Formula	Symmetry	Case	expt.	Functional	Remark	Result
YTeCl	P6₃mc, hexagonal	(112̄0) facet, film 8.5 angstroms in thickness	-	HSE06@PBE	-	IP 5.79 eV
SiSe2	I-42d	(110) surface, 6.3 Å film	-	DFT (PBE)	-	average nearest-neighbor distance 2.206 Å; vertical distance between the film's topmost and bottommost nuclei 6.527 Å; shortest interatomic distance 2.095 Å
Ru₂Al₃	I4/mmm, tetragonal	-	-	DFT (PBE)	-	density of states N(E) averaged over approximately EF ± 0.2 eV 0.257 states/eV per atom
chalcopyrite silver gallium telluride	-	Pb_{Ga}, 1 in every 8 substituted	-	HSE06 hybrid DFT	doubtful	M_tot per cell 1 μB
GeSiCSn	P3m1, trigonal	Sb_{Sn}, 1 in every 9 substituted	-	PET-OMat-S (machine-learned potential)	-	substitution energy E_sub 1.04 eV
Sr2ZrTiO6	P4mm	-	-	DFT (PBE)	-	ε∞ (isotropic average) 4.921; long-wavelength index of refraction (isotropic average) 2.218; Δn (ne − no) -0.093
2H-tungsten disulphide	-	-	volume = 17.68 Å³/atom (diffraction)	DFT-LDA	-	cell volume per atom 17.1 Å3/atom
calcium monosilicide	-	(001) thin film, ~8 Å thick	-	DFT (PBE)	-	density of states N(E) averaged over approximately EF ± 0.2 eV 0.471 states/eV per atom
ordered Hf₀.₇₅Zr₀.₂₅Se₁.₂₅Te₀.₇₅	Pm, monoclinic	Cl_{Se} (site 2 of 5), 1 in every 10 substituted	-	DFT (PBE)	doubtful: it includes the strain energy of another functional's geometry	substitution energy E_sub -0.40 eV
rocksalt zirconium mononitride	Fm3̄m, cubic	-	-	DFT (PBE)	-	density of states N(E) averaged over approximately EF ± 0.4 eV 0.340 states/eV per atom
ordered Zr₀.₂₅Ti₀.₇₅Si	Pm, monoclinic	Na_{Zr}, at a (100) biaxial strain of -2.4% (ordered structure's axes), site fraction 1/4	-	DFT (PBE)	-	density of states N(E) averaged over approximately EF ± 0.4 eV 0.436 states/eV per atom
PbSiAsSb	R3m, rhombohedral	nanosheet, 1L	-	rev-vdW-DF2	-	average nearest-neighbor distance 2.532 Å; vertical height h between the lowest and highest atoms 4.948 Å; lattice constant a 4.122 Å
1T-platinum diselenide	P3̄m1, trigonal	neutral V_{Pt}, biaxially strained by -2% in the (0001) plane, cell of 27 atoms	-	PBE+D3(BJ)	-	average displacement of first-nearest-neighbor atoms away from the defect site 0.059 Å; largest displacement magnitude among host-lattice atoms 0.383 Å
rutile germanium oxide	-	(101) facet, film 4.8 angstroms in thickness	-	DFT (PBE)	-	E_vac − E_CBM 4.42 eV
nickel monosilicide	-	(001) thin film, approximately 11 Å thick, with Pt on the outermost Ni sites	-	DFT (PBEsol)	-	computed bandgap 0.00 eV
Hg₃Li	P6₃/mmc, hexagonal	(0001) facet, film 9.6 angstroms in thickness	-	DFT (PBEsol)	doubtful	density of states N(E) averaged over approximately EF ± 0.2 eV 0.509 states/eV per atom
Si₂CO₂	-	Al_{Si} in a sheet, 1 in every 8 substituted	-	DFT (PBEsol)	-	computed maximum gap around the Fermi energy 1.678 eV; computed gap between the highest occupied and lowest unoccupied levels 0.000 eV
MnPdNiAl	P4mm, tetragonal	(110) facet, film 8.3 angstroms in thickness	-	WC	doubtful: it includes the strain energy of another functional's geometry	surface energy 1.80 J m⁻²
GaAl4As3Sb2	R3m	-	-	DFT (PBE)	-	bulk modulus 58 GPa
ordered In₀.₇₅Ga₀.₂₅Se₀.₂₅S₀.₇₅	Pm, monoclinic	-	-	PBE+D3(BJ)	-	CBM effective mass 0.14 mₑ
MnFe₂Co₆Si₃	I4/mmm, tetragonal	-	-	DFT (PBE)	-	largest local magnetic moment (spin contribution) 3.056 μB
ordered HfS₀.₅Se₁.₅	P3m1, trigonal	P_{S}, 1 in every 4 substituted	-	PBE+D3(BJ)	doubtful	substitution energy E_sub 2.38 eV
Pt2HgSe3	P-3m1	Li substituting for Pt (4-fold site), 1 in 12	-	r2SCAN meta-GGA	-	substitution energy E_sub 0.26 eV
Sc₂InN₃	I4/mmm, tetragonal	-	-	DFT (PBE)	-	bulk modulus 183 GPa